Computed values

Th3P4-type trihafnium tetranitride; DD-RSH-CAM; theoretical Eg (direct) 1.869 eV [lab value: band gap = 1.8 eV (at an unstated temperature, by x-ray absorption and emission)]
Ga2Al2PSb3 (Pmm2, #25), lattice fixed to that of Ga2Al2PAs3; HISS; theoretical Eg (direct) 1.048 eV